compound, space group, case, expt., functional, remark, net moment [μB per atom]
Fe1 Pd1 Pt2, P4/mmm, -0.75% [110] uniaxial strain, -, HSE06 hybrid DFT, -, 1.27
BiFeO3, R-3c, -, "BiFeO3 (perovskite): saturation moment per atom 0.01 μB (in a saturating field, 5 K, weak ferromagnetism of canted antiferromagnet, epitaxial film, SQUID magnetometry)", DFT (PBEsol), -, 0.62
Se1 Te1 V1, P3m1, -, -, HSE06 hybrid DFT, -, 0.51
Ag5 Ti1, P4/mmm, same cell size and shape as HfAg₅, -, DFT-LDA, -, 0.00
Co1 Ge1 Mn2, F4̄3m, "-3% (001) biaxial strain, out-of-plane dimension fixed", "unstrained Co1 Ge1 Mn2 (F-43m): saturation moment per atom 0.7475 μB (polycrystal, 5 K, SQUID)", HSE06 hybrid DFT, "doubtful: the run may have ended in a false, metastable or unconverged electronic or spin state", 2.25
Co1 Cr1 Ta2, Fm3̄m, same cell size and shape as Ta₂CrRu, -, r2SCAN+SOC, -, 0.28
Ca1 Ni4 O8, R3̄m, -0.5% [0001] uniaxial strain, -, r2SCAN meta-GGA, -, 0.15
hexagonal Mn₃Ge, P6₃/mmc, "(112̄0) biaxial strain, ε = -1.2%", "unstrained Mn3Ge (D0_22, I4/mmm): saturation moment per atom 0.23 μB (298 K, composition Mn3.4Ge)", DFT (PBEsol), -, 1.07
Y3Co2Ga, P4/mmm, -2.25% biaxial strain in the (001) plane, -, r2SCAN+SOC, -, 0.21
Ag1 Ni1 P1, F4̄3m, same cell size and shape as CuNiP, -, DFT-LDA, -, 0.00
Br6 In1 Mn1 V1, P312, -, -, DFT-LDA, -, 0.78
calcium ferrate(VI), I4̄, same cell size and shape as CaRuO₄, -, DFT (PBEsol), -, 0.00